With r2SCAN and HSE06, we obtain for MnGa2SeS3 (P1) a static dielectric constant ε$_0$ of 8.3.

With r2SCAN and r2SCAN+rVV10, we obtain for MoS$_2$ (P$\bar{6}$m2) a static dielectric constant ε$_0$ of 11.2. As measured, MoS2 (2H, P63/mmc) has a static permittivity of 15.4 (in the basal plane, infrared reflectivity).

Calculations on ZrSe$_2$ (P6$_3$mc) with r2SCAN and r2SCAN+rVV10 yield a static dielectric constant ε$_0$ of 38.5.

With r²SCAN, we obtain for Rb3(CO3)F (R-3c) a static dielectric constant ε$_0$ of 6.8.

With r2SCAN+U and r2SCAN+U+rVV10, we obtain for NiO2 (P63mc) a static dielectric constant ε$_0$ of 12.6.

With r2SCAN+U and HSE06, we obtain for Co3(BO3)2 (Pnnm) a static dielectric constant ε$_0$ of 8.5.

With r²SCAN, we obtain for Ca4Al2Si2O11 (C2) a static dielectric constant ε$_0$ of 15.6.

Calculations on orthorhombic YMnO$_3$ with r2SCAN+U and HSE06 yield a static dielectric constant ε$_0$ of 17.3. In experiments on YMnO3 (Pnma), the static permittivity is 20 (film, 150 nm, along b, capacitance at 100 kHz).